FeGa3 (space group P42/mnm) / r²SCAN+rVV10 / volume 15.4 Å³ per atom; vs expt.: volume = 16.07 Å³/atom (diffraction)
La4BiSbO4 (space group Cmmm) / HISS / density of states within about 0.4 eV of the Fermi level 0.136 states/eV per atom / highest zone-centre vibration of the computed cell 549.8 cm⁻¹
Zn2HgSTe2 (space group Imm2) / MACE-MPA-0 (machine-learned potential) / bulk modulus 45 GPa
Sc2Te3 (space group R-3c) / LDA (remark: doubtful: the gap is so narrow that the bands may be crossed or inverted) / calculated band gap 0.03 eV
GeSbTe3 (space group R3m) / SCAN+rVV10 / formation energy -0.04 eV per atom
InGa4As2Sb3 (space group Imm2) / PBEsol / bulk modulus 55 GPa
YHfNi (space group P4/nmm) / PET-OMat-S (machine-learned potential) (remark: without LO-TO splitting) / highest zone-center phonon 199 cm⁻¹
wurtzite GaN (space group P63mc), +1% biaxial strain in the (10-10) plane / PBEsol+D3 / calculated smallest direct gap 1.792 eV; vs expt.: unstrained GaN (hexagonal, P63mc): band gap = 3.4 eV
LaCuGe2 (space group R-3m) / r2SCAN / formation energy -0.51 eV per atom
TaOs3 (space group Pm-3m) / vdW-DF3-opt2 / density of states within about 0.2 eV of the Fermi level 1.012 states/eV per atom / mean Fermi velocity 4.890 10⁵ m/s
GaAl2As2Sb (space group I-4m2), uniaxial [100] strain of +0.75% / PBEsol+D3 / calculated smallest direct gap 0.850 eV
MnRu2Ga (space group R-3m) / PBEsol+DMFT / largest lasting moment of a d shell in the paramagnet 2.766 μB / largest instantaneous moment of a d shell 3.105 μB
CoNi2IrAl4 (space group Pmmm) / optB88-vdW / density of states within about 0.2 eV of the Fermi level 0.454 states/eV per atom
Pb2SnS3 (space group Immm), +0.5% biaxial strain in the (010) plane / HSE06 / longest distance from Pb to its first shell of neighbours 3.014 Å / strain normal to the (010) plane -0.126 %
Sb2SSeTe (space group P2_1/m), +1% isotropic strain within the (010) plane / rVV10 / energy relative to the unstrained cell 0.999 meV/atom / mean in-plane stress, positive in tension 0.510 GPa
SrMgCu2Si2 (space group P-3m1), fixed SrMgPt2Si2 cell / PBEsol / phonon-limited resistivity at 300 K 19.6 μΩ cm